Simulation summary

At the HSE level, cubic Si₅Sn₃ [P4̄3m, No. 215] shows a computed E_gap of 1.01 eV.

According to GW (G₀W₀@PBE), magnesium metagermanate ilmenite has a computed E_gap of 6.64 eV. In the lab, MgGeO3 (Pbca) shows an optical gap of 5.68 eV (polycrystal, 295 K, diffuse reflectance).

At the HSE06@PBE level, a sheet of BN [P-6m2] (4 layers) shows a computed E_gap of 5.68 eV. In the lab, BN (P-6m2) shows an optical gap of 5.83 eV (film, 1 layer, UV-vis absorption).

At the GGA-PBEsol level, hexagonal Ge₂IrMn [P6/mmm, No. 191] shows a computed E_gap of 0.00 eV.

According to r²SCAN0, ferroelectric lithium niobate has a computed E_gap of 6.05 eV. In the lab, it shows an optical gap of 3.91 eV (UV absorption edge at an absorption coefficient of 20 cm-1).

According to GGA-PBE, a (112̄0)-oriented surface of trigonal As₂In₃P [P3m1, No. 156] (6.4 Å thick film) has a computed E_gap of 0.47 eV. Experiment gives bulk As2In3P (alloy, F-43m) a band gap of 0.7 eV (0 K, transmission edge and photoluminescence).

At the PBE+D4 level, an atomically thin sheet of magnesium iodide shows a computed E_gap of 3.64 eV.

At the PBE0@PBE level, a (112̄0)-oriented surface of trigonal CdSSeZn [P3m1, No. 156] (8.1 Å thick film) shows a computed E_gap of 3.69 eV. Experimentally, Cd0.5Zn0.5S0.5Se0.5 (wurtzite, P63mc) has a band gap of 2.45 eV (film, 300 K, optical transmission).

According to HSE06@PBE, the (010) surface of GeSiO4 [P21/c] (4.3 Å film) has a computed E_gap of 4.96 eV.

At the LDA level, a (010)-oriented surface of monoclinic CGeSi₂ [Cm, No. 8] (6.9 Å thick film) shows a computed E_gap of 0.31 eV.

At the PBE0@PBE level, a (110)-oriented surface of cubic ClCsO₄ (8.6 Å thick film) (remark: doubtful: the cell's symmetry or starting geometry may have kept it from a lower structure) shows a computed E_gap of 7.31 eV.

At the HSEsol level, an atomically thin sheet of monoclinic BiSb₃Te₆ [Pm, No. 6] (2-layer-thick film) shows a computed E_gap of 0.63 eV. Experiment gives bulk BiSb3Te6 (alloy, R-3m) a band gap of 0.17 eV (FTIR absorption edge).

At the GGA-PBEsol level, cubic Mg₃O₄Zn [Pm3̄m, No. 221] shows a computed E_gap of 2.20 eV.

According to LAK, tetragonal Ba₂NPPd₄Sb₂ [P4mm, No. 99] has a computed E_gap of 0.00 eV.

At the GGA-PBEsol level, hexagonal GaMn₃ [P6₃/mmc, No. 194] (remark: not the ground state) shows a computed E_gap of 0.00 eV. Experimentally, GaMn3 (tetragonal DO22, I4/mmm) has a band gap of 0 eV (a metal, no gap).

At the r²SCAN+D3(BJ) level, an atomically thin sheet of hexagonal GaInS₂ [P6₃mc, No. 186] (2-layer-thick film) shows a computed E_gap of 1.86 eV.

At the WC level, trigonal Cd₂SeTe₂Zn [P3m1, No. 156] shows a computed E_gap of 0.47 eV.

According to HSEsol, Ba2H3NO6 [P-62m] has a computed E_gap of 4.23 eV.

At the HSE06@PBE level, Rb4PdPtC4 [C2/m] shows a computed E_gap of 2.21 eV.

At the RPBE+D3 level, a (101̄0)-oriented surface of WZ indium phosphide (14.2 Å thick film) shows a computed E_gap of 1.16 eV. Experiment gives InP (P63mc) a band gap of 1.42 eV (nanostructure, 300 K, photoluminescence).

According to GW (G₀W₀@PBE), cubic BaO₆SnSrTi [F4̄3m, No. 216] has a computed E_gap of 4.97 eV.

According to HSE, β-antimony tetroxide has a computed E_gap of 3.46 eV. In experiments on SbO2 (Pna21), the band gap is 3.26 eV (powder, UV-vis absorption at room temperature).

According to GGA-PBEsol, monoclinic GaPRu₂ [P2₁, No. 4] has a computed E_gap of 0.00 eV.

According to r²SCAN, a (110)-oriented surface of monoclinic Ge₂Si₄W₃ [C2/m, No. 12] (7.6 Å thick film) has a computed E_gap of 0.00 eV.

According to HSE06@PBE, cubic F₁₂O₈PbSnZr₆ [F4̄3m, No. 216] has a computed E_gap of 3.79 eV.

At the GGA-PBE level, a (112̄0)-oriented surface of L11 CoPt (5.4 Å thick film) shows a computed E_gap of 0.00 eV. In experiments on bulk CoPt (phase not stated), the band gap is 0 eV (metallic, no gap).

According to PBE0@PBE, an atomically thin sheet of tetragonal O₂PbSn [P4/nmm, No. 129] (thickness 1 layer) has a computed E_gap of 4.15 eV.

According to HSEsol, orthorhombic Nb₂O₈SnV [Imm2, No. 44] has a computed E_gap of 0.00 eV.

At the PBE0@PBE level, an atomically thin sheet of orthorhombic O₆Sn₅Zn [Pmm2, No. 25] (thickness 1 layer) shows a computed E_gap of 4.22 eV.

According to GLLB-SC, a sheet of beta-GaSe [P63/mmc] (4 layers) has a computed E_gap of 2.00 eV. In the lab, GaSe (P63/mmc) shows a band gap of 3.5 eV (film, doped, 1 layer, 77 K, scanning tunnelling spectroscopy).

At the GGA-PBE level, NbW2 [I4/mmm] shows a computed E_gap of 0.00 eV.

According to HSE06@PBE, an atomically thin sheet of β-indium monoselenide [P6₃/mmc, No. 194] (3-layer-thick film) has a computed E_gap of 1.35 eV. In experiments on bulk InSe (P63/mmc), the band gap is 1.27 eV (300 K, optical absorption).